DFT results

Task: estimate the DFT-PBEsol result for tetragonal ordered Mg0.5Cd0.5Se (space group I-42d).
Answer: ε_s 8.7

Q: What does DFT-PBEsol give for hexagonal In2GaAlO6 (space group P-6m2) (+2.25% axial strain in the [0001] direction)?
A: The ε_s is 11.9.

When unstrained C (diamond, Fd-3m) is measured, the static permittivity is 5.5.
Q: What does DFT-PBE give for C (space group Fd-3m) (+4.5% uniaxial strain along [001])?
A: The ε_s is 5.9.

As measured, unstrained ZnS (cubic, F-43m) has a static permittivity of 8 (298 K).
Q: What does DFT-PBEsol give for zinc-blende ZnS (ε = +2.4% along [111], all other strain components zero)?
A: The ε_s is 9.3.

Q: What does DFT-PBEsol give for GeSi4C5 (space group I-4)?
A: The ε_s is 10.6.

Task: estimate the PBE+D3(BJ) result for hexagonal ordered W0.5Mo0.5Se2 (space group P-6m2) (+1.2% (0001) biaxial strain) (remark: doubtful).
Answer: ε_s 14.1

Task: estimate the PBE+D3(BJ) result for tetragonal Ge2CO2 (space group I-4m2) (-1.6% (001) biaxial strain).
Answer: ε_s 8.7

Task: estimate the DFT (LDA) result for petedunnite (CaZnSi2O6) (space group C2/c).
Answer: ε_s 9.3

Q: What does DFT-PBEsol give for K4Ag2AsBi (space group Amm2) (+3% biaxial strain in the (001) plane, other dimensions held) (remark: doubtful)?
A: The ε_s is 14.2.

Task: estimate the r2SCAN+D3(BJ) result for tetragonal YSc2InN4 (space group I-4m2) (remark: doubtful).
Answer: ε_s 59.6

Q: What does DFT-PBEsol give for trigonal ScInGa2O6 (space group P-3m1) (-1% (10-10) biaxial strain)?
A: The ε_s is 17.9.

When ScN (Fm-3m) is measured, the static permittivity is 29.5 (film, spectroscopic ellipsometry).
Q: What does DFT-PBEsol give for zinc-blende scandium mononitride?
A: The ε_s is 13.2.